DFT results

Crystal  Space group  Case  Method  Remark  Result  experiment
ordered Si0.5Ge0.5  I-4, No. 82  -  PBE0  -  computed energy band gap 1.7 eV  Si0.5Ge0.5 (alloy, amorphous): optical gap 1.45 eV (film, hydrogenated a-Si,Ge:H, about 50 at.% Ge, glow discharge, Tauc plot)
rock salt CdO  -  +1.5% strain applied along the [001] axis  LDA  without LO-TO splitting  top zone-centre optical mode 283 cm⁻¹  unstrained CdO (rocksalt, Fm-3m): highest zone-centre phonon 262 cm⁻¹ (infrared measurements)
Ba2HfOS3  Immm, No. 71  -  HSE06  -  computed Eg (direct) 2.613 eV  -
μ-Nb6Co7  -  under 20 GPa  PBEsol  doubtful: two programs disagree under PBEsol  total magnetic moment per atom 0.0 μB per atom  -
C6H6AlIO2  P-1, No. 2  under 1 GPa  rVV10  -  computed energy band gap 2.8 eV  -
Pr2SeH4  R-3m, No. 166  -  MACE-MPA-0 (machine-learned potential)  without LO-TO splitting  top zone-centre optical mode 1107 cm⁻¹  -
YScNb3C4  Cm  -2.4% biaxial strain in the (001) plane  r²SCAN  -  unit cell dimension a 10.41 angstrom; unit-cell edge length b 3.132 angstrom; c lattice constant 8.156 angstrom; mass per unit volume 6.479 g cm⁻³; mean nearest-neighbour (NN) spacing 2.183 angstrom; shortest Sc–neighbor distance in the first coordination shell 2.212 angstrom  -
Ag2HgSnS2Se2  Fmm2, No. 42  -  TM  -  V/N 26 A^3/atom  -
AuRh7  Fm-3m, No. 225  -  LDA+SOC  -  computed energy band gap 0.0 eV  -
Hf5Te4  I4/m, No. 87  (001)-plane biaxial strain: -0.5%  BLYP  -  DOS near EF (about ±0.2 eV) 0.551 states/eV per atom  -
ordered AlSe0.2S0.8  Immm, No. 71  -  PBEsol  -  V/N 17 A^3/atom  -
CoNi4Al5  P3m1, No. 156  -3.6% biaxial strain in (0001), no Poisson relaxation  LDA  -  total magnetic moment per atom 0.1 μB per atom  -